Simulation summary

PBE+D3(BJ) predicts that ordered InTe0.5Se0.5 in R3m has a bulk modulus of 25 GPa.

PBE gives B4HfTa in Immm (remark: doubtful: it includes the strain energy of another functional's geometry) a formation energy of -0.83 eV per atom.

r2SCAN predicts that the (11-20) surface plane of Ca2N in R-3m (7.2-Å-thick slab) (remark: doubtful: it includes the strain energy of another functional's geometry) has a surface energy of 0.90 J/m².

PBE gives the (11-20) surface of InAlPAs in R3m (4.1 Å film) a mean distance to the nearest neighbour of 2.409 Å, a distance between the film's outermost nuclei of 2.905 Å and a shortest distance between two atoms of 2.309 Å.

PBE gives the (110) surface of RuAl2 in I4/mmm (8.8 Å film) a calculated band gap of 0.00 eV. As measured, bulk RuAl2 (Fddd) has a band gap of 0.3 eV (polycrystal, 95% dense, Arrhenius fit of resistivity above 500 K).

PW91 predicts that Ge-I has a bulk modulus of 61 GPa. Experimentally, it has a bulk modulus of 76 GPa (diamond).

PBE+D3(BJ) gives an atomically thin sheet of AsScSe2Te in R3m (3-layer-thick film) (remark: doubtful) an electron affinity of 6.21 eV.

PBEsol+D3 predicts that AlAsIn4P3Sb in P1 has a hole mass (harmonic mean over directions) of 0.129 m_e and an energy of mixing from In4AlP4Sb and In4AlAs4Sb in the I-4 structure of 0.516 meV/atom.

PBEsol gives an atomically thin sheet of SSe7Sn2Ta2 a density of states within about 0.4 eV of the Fermi level of 0.336 states/eV per atom and an energy of mixing from TaSnS4 and TaSnSe4 as such sheets of -4.327 meV/atom.

HSE06@PBE predicts that a neutral Te interstitial in Mg8S4Se3Te in P3m1 (48-atom cell) has a calculated widest gap near the Fermi level of 2.438 eV and a calculated gap between filled and empty levels of 2.438 eV.

vdW-DF-cx predicts that the (001) surface plane of body-centered tetragonal In (11.2-Å-thick slab) has a work function of 4.08 eV. When In (I4/mmm) is measured, the work function is 4.12 eV.

revTPSS gives the (001) surface plane of rutile HfO2 (8.0-Å-thick slab) (remark: doubtful: it includes the strain energy of another functional's geometry) a surface energy of 2.13 J/m².

PBE predicts that Ga2Se2S in P1 has a calculated widest gap near the Fermi level of 1.100 eV and a calculated gap between filled and empty levels of 1.100 eV.

PBEsol predicts that theta-Al2O3 in C2/m has a formation energy of -3.11 eV per atom. As measured, Al2O3 (corundum (α), R-3c) has a formation enthalpy of -399.09 kcal/mol (298 K).

PBEsol gives Mn incorporated on the Sn sublattice (MnSn) (site 2 of 2) in Ge2Sn in P3m1 (on 1 of 8 sublattice sites) a density of states within about 0.4 eV of the Fermi level of 0.202 states/eV per atom, a spin polarisation near the Fermi level of 28.32 %, a net spin moment of the cell of 3.498 μB and a largest spin moment on one atom of 3.171 μB.

r2SCAN predicts that a neutral Ti vacancy (VTi) in alpha-PtTi (32-atom supercell) has a density of states within about 0.4 eV of the Fermi level of 0.893 states/eV per atom.